Simulation summary

1. Mg₃TiZn₈ in P3m1, no. 156, In on the Mg site (next to 4 Mg and 12 Zn), 1 of 9 replaced: r2SCAN meta-GGA lattice constant a 5.101 Å, lattice constant c 8.365 Å, mean distance from the doped site to its 16 nearest neighbours 3.068 Å, change in volume per atom 0.583 %
2. palmierite-type Sr₃V₂O₈, P on the O site (5-fold site), 1 of 32 replaced: r2SCAN meta-GGA (remark: doubtful) calculated widest gap near the Fermi level 1.255 eV; vs expt.: undoped Sr3V2O8 (R-3m): band gap 3.75 eV (powder, UV-vis diffuse reflectance)
3. Cd₃Zn₃S₅Se in P1, no. 1, neutral Zn on the Cd site (next to 4 S), periodic cell with 24 atoms: DFT-LDA calculated widest gap near the Fermi level 0.782 eV, calculated gap between filled and empty levels 0.782 eV
4. ZrCo₂P₂ in I4/mmm, no. 139: MACE-MPA-0 (machine-learned potential) bulk modulus 200 GPa
5. Mg₁₄ZnGa in P6̄m2, no. 187, neutral interstitial H, periodic cell with 48 atoms: r2SCAN meta-GGA density of states within about 0.4 eV of the Fermi level 0.337 states/eV per atom
6. Ag₆SnSb in P4/mmm, no. 123, Cd on the Sn site, 1 of 4 replaced: HSE06 hybrid DFT (remark: doubtful) density of states within about 0.4 eV of the Fermi level 0.262 states/eV per atom
7. Ca8Ir8SO27 in C2: DFT-LDA density of states within about 0.4 eV of the Fermi level 0.662 states/eV per atom
8. Pb₅Sn₂Se₇ in P1̄, no. 2, In on the Sn site, 1 of 4 replaced: SCAN+rVV10 (remark: doubtful: it includes the strain energy of another functional's geometry) substitution energy -0.07 eV